Crystal	Space group	System	Theory	Result	experimental value
tetragonal BaGeAs₂	I-42d	at 300 K	r2SCAN+rVV10	lattice thermal conductivity κL of an individual 100 nm crystallite along the a axis 0.80 W/m-K; lattice contribution to the thermal conductivity along b within one grain of size 100 nm 0.80 W/m-K; intragrain lattice thermal conductivity along c for a grain size of 100 nm 0.47 W/m-K	-
PbB2O3F2	P31m	-	HSE06	electronic contribution to the dielectric constant 3.14; refractive index (RI) 1.77; refractive index anisotropy (Δn) 0.005; electronic zero-frequency reflectivity R(0) 0.078; αe 8.33 Å³ per formula unit	-
Sr2MgAu4Al3	P-4m2	-	r2SCAN	superconducting pairing gap 0.20 meV; superconducting gap spread 39 %; London length λL 53 nm; superconducting coherence length 400 nm; phonon-enhanced Sommerfeld coefficient 20 mJ/(K² mol of formula units); spin-summed Fermi-level DOS 0.52 per eV per atom	-
antifluorite lithia	-	-	r2SCAN	electronic contribution to the dielectric constant 2.74; vibrational part of the static dielectric constant 4.25; refractive index (RI) 1.65; refractive index anisotropy (Δn) 0.000; electronic zero-frequency reflectivity R(0) 0.061; αe 2.09 Å³ per formula unit	electronic permittivity 2.68 (infrared reflectivity), refractive index 1.644 (at 589 nm, handbook value)